DFT results

* orthorhombic PdGeS (space group Pca2$_{1}$): DFT (PBEsol) V/N 17 Å^3/atom
* La2CSe (space group R-3m): DFT (r2SCAN) V/N 25 Å^3/atom
* Sc4PtPd2Zn (space group C2/m): hybrid DFT (HSE06) V/N 18 Å^3/atom
* orthorhombic Zn$_{4}$CdSe$_{4}$Te (space group Imm2): DFT (r2SCAN) V/N 25 Å^3/atom
* monoclinic AuCdTi$_{2}$ (space group P2$_{1}$/m): DFT (PBEsol) V/N 17 Å^3/atom
* Ba4Ru4AsP3 (space group I4mm): r2SCAN+SOC V/N 28 Å^3/atom
* tetragonal GaAuNiPt (space group P4mm): HSE12s V/N 14 Å^3/atom
* orthorhombic NiMg$_{3}$O$_{4}$ (space group Cmmm): PBEsol+U V/N 9 Å^3/atom
* orthorhombic Zn$_{4}$Pd$_{3}$AgBa$_{2}$ (space group C222): SevenNet-0 (machine-learned potential) V/N 23 Å^3/atom
* antiperovskite SnCa$_{3}$O: DFT (PBEsol) V/N 22 Å^3/atom [measured: volume = 22.59 Å³/atom (diffraction)]
* orthorhombic W$_{2}$Co$_{4}$Si$_{3}$Ge (space group Amm2): DFT-LDA V/N 12 Å^3/atom
* rhombohedral CaPS$_{3}$ (space group R$\bar{3}$): r2SCAN+D3(BJ) V/N 23 Å^3/atom
* Po (space group Pm-3m): DFT (r2SCAN) V/N 37 Å^3/atom [measured: volume = 37.43 Å³/atom (283 K, diffraction)]
* tetragonal PtCo$_{2}$Si$_{2}$ (space group P4/mbm): DFT (PBEsol) V/N 12 Å^3/atom
* tetragonal NbSrNO$_{2}$ (space group I4cm): DFT (PBEsol) V/N 13 Å^3/atom
* Mg3PtAu2 (space group P4/mmm): DFT (PBEsol) V/N 17 Å^3/atom
* rhombohedral YCaPTe (space group R3m): DFT (r2SCAN) V/N 27 Å^3/atom
* hexagonal Bi$_{2}$PdY$_{6}$ (space group P$\bar{6}$2m): DFT (PBEsol) V/N 27 Å^3/atom
* Mn2CoAl (space group P4mm): SevenNet-l3i5 (machine-learned potential) V/N 11 Å^3/atom
* L12 AgCu3 (space group Pm-3m): DFT (PBEsol) V/N 13 Å^3/atom
* tetragonal CuPd$_{6}$As (space group I4/mmm): DFT (PBEsol) V/N 14 Å^3/atom
* Au4Al3 (space group Fmmm): EAM (force field) (remark: doubtful: it relaxed to a cell whose proportions differ from the given one's by over 8%) V/N 17 Å^3/atom
* Pb4AsI5 (space group C2/m): DFT (r2SCAN) V/N 40 Å^3/atom
* Ba2InGaO5 (space group Cm): hybrid DFT (HSE06) V/N 16 Å^3/atom